TiClI₃ in P6₃mc, No. 186; r²SCAN+D3(BJ); volume per atom 41.5 Å^3/atom
BaNi3Ag2 in P6/mmm; MACE-MPA-0 (machine-learned potential); volume per atom 18.6 Å^3/atom
RuIr in P4/nmm, No. 129; PBEsol; volume per atom 13.7 Å^3/atom
β-W-type Nb₃In, under 6 GPa pressure; r²SCAN; volume per atom 18.1 Å^3/atom [experimental value: Nb3In (Pm-3n) at ambient pressure: volume = 18.64 Å³/atom (diffraction)]
YSc₃In₂N₆ in P3m1, No. 156; HISS; volume per atom 12.1 Å^3/atom
Pt3Al in I4/mcm; HSE06; volume per atom 14.6 Å^3/atom
alpha-GeTe, uniaxially strained by +1% along [11̄00]; MACE-MPA-0 (machine-learned potential); volume per atom 28.7 Å^3/atom [experimental value: unstrained GeTe (Fm-3m): volume = 26.81 Å³/atom (diffraction)]
Fe₂Co in P3̄m1, No. 164, -3% (0001) biaxial strain; HSE06; volume per atom 11.5 Å^3/atom
Sc₂PdAg in P4/mmm, No. 123; MACE-MPA-0 (machine-learned potential); volume per atom 19.3 Å^3/atom
K2NiF4-type Ba₂SnO₄, uniaxially strained by -0.5% along [001]; PBEsol; volume per atom 16.3 Å^3/atom [experimental value: unstrained Ba2SnO4 (I4/mmm): volume = 16.17 Å³/atom (diffraction)]
CuAu-ordered Ga₀.₅Al₀.₅N; r²SCAN; volume per atom 10.9 Å^3/atom
NbW2S4Te2 in Cm, at 3 GPa; rVV10; volume per atom 20.4 Å^3/atom
VTiSiC₃ in P3m1, No. 156; r²SCAN+D3(BJ)-ATM; volume per atom 11.5 Å^3/atom
ordered AgCl₀.₇₅Br₀.₂₅ in I4̄2m, No. 121, uniaxially strained by +1.5% along [001]; r²SCAN; volume per atom 27.7 Å^3/atom
CsLiS in R3̄m, No. 166; vdW-DF; volume per atom 32.6 Å^3/atom
NaInSTe in Cc, No. 9; r²SCAN+SOC; volume per atom 31.8 Å^3/atom
IrAsTe in Pmn21; optB86b-vdW; volume per atom 20.9 Å^3/atom
Ti₄Fe in I4/m, No. 87; HSE06; volume per atom 15.3 Å^3/atom
Sr₂PdAuN in P4/mmm, No. 123; LDA; volume per atom 20.8 Å^3/atom
InAl3AsSb3 in R3m; r²SCAN; volume per atom 29.1 Å^3/atom
LaYPd₂ in Pm, No. 6; PBEsol; volume per atom 23.0 Å^3/atom
Cd₂ZnSeTe₂ in P3m1, No. 156; revTPSS; volume per atom 30.5 Å^3/atom
HgZn₄S₂Te₃ in R3m, No. 160; r²SCAN; volume per atom 26.1 Å^3/atom
LaYBiTe in Cm, No. 8; SOGGA; volume per atom 31.1 Å^3/atom